PBEsol gives ordered PtSi$_{0.75}$Ge$_{0.25}$ (Pm) an enthalpy of formation of -0.67 eV per atom.

HSE06 gives cubic sodium antimonide a mean atomic volume of 25.9 Å³/atom. In experiments on Na3Sb (P63/mmc), the volume is 29.48 Å³/atom (diffraction).

HSE06 predicts that AgNa2LaI6 (R3) (on the lattice of KNa2LaI6) has a computed electronic band gap of 4.17 eV.

PBEsol predicts that NbNaLi$_{2}$Se$_{4}$ (I$\bar{4}$2m) (remark: doubtful: the cell is unstable against strain in DFT) has an elastic stiffness coefficient c$_{11}$ of 58.42 GPa, an elastic stiffness coefficient c$_{12}$ of 14.22 GPa, an elastic stiffness coefficient c$_{13}$ of 17.47 GPa, an elastic stiffness coefficient c$_{33}$ of 15.92 GPa and an elastic stiffness coefficient c$_{44}$ of 11.47 GPa.

optB88-vdW gives Zn$_{5}$Cu (R32) a computed electronic band gap of 0.00 eV.

vdW-DF-cx predicts that rhombohedral tungsten disulfide (+4.5% shear strain between [11-20] and [0001]) (remark: without LO-TO splitting) has a highest phonon wavenumber at q = 0 (without LO–TO splitting) of 431 cm^-1. In the lab, WS2 (P63/mmc) shows a highest zone-centre phonon of 438 cm⁻¹ (at 300 K, by infrared reflectance, on a pressed pellet).

HSE06 gives TaLiNa$_{2}$SSe$_{3}$ (Cm) a computed electronic band gap of 3.64 eV.

HSE06 gives Hg$_{3}$Se$_{2}$Te (C2) a computed E$_{g}$^dir of 0.981 eV.

r²SCAN+D3(BJ)-ATM predicts that Al$_{3}$MgCa$_{2}$ (R$\bar{3}$m) has a N(E) within ~0.2 eV of E$_{F}$ of 0.504 states/eV per atom.

r2SCAN gives ZnPt$_{2}$TiLa (I$\bar{4}$m2) (+1.5% biaxial strain in the (100) plane) a mean atomic volume of 19.9 Å³/atom.

PET-OMat-S (machine-learned potential) gives PdNi$_{5}$Na$_{4}$ (Cm) a G$_{H}$ of 23.15 GPa, an aggregate Young's modulus Y (VRH) of 60.39 GPa, an ω$_{max}$(Γ) of the simulation cell of 299.5 cm^-1, an alloy formation enthalpy from the Immm parent compounds Na$_{2}$Pd$_{3}$ and Na$_{2}$Ni$_{3}$ of -2.273 meV atom⁻¹, a Poisson's ratio (Voigt–Reuss–Hill average) of 0.304 and a longitudinal sound velocity v$_{l}$ (polycrystalline) of 4.244 km/s.

LDA predicts that Ru$_{5}$Ta (P4/mmm) (on the lattice of TaCu5) has a N(E) within ~0.2 eV of E$_{F}$ of 1.049 states/eV per atom.

PBEsol predicts that RhTaTi$_{2}$ (P4/mmm) has a mean atomic volume of 15.6 Å³/atom.

PBEsol gives tungsten digermanide (WGe$_{2}$) (I4/mmm) (-0.5% uniaxial strain along [110]) a lowest zone-centre optic mode frequency (negative when imaginary) of 170.5 cm^-1.

PBEsol gives silicon carbide (SiC) (Imm2) (at 4 GPa) a lowest zone-centre optic mode frequency (negative when imaginary) of 301.2 cm^-1.

SOGGA11-X gives B$_{5}$N$_{4}$P (I$\bar{4}$) (+2.4% uniaxial strain along [001], other dimensions held) a computed E$_{g}$^dir of 6.672 eV.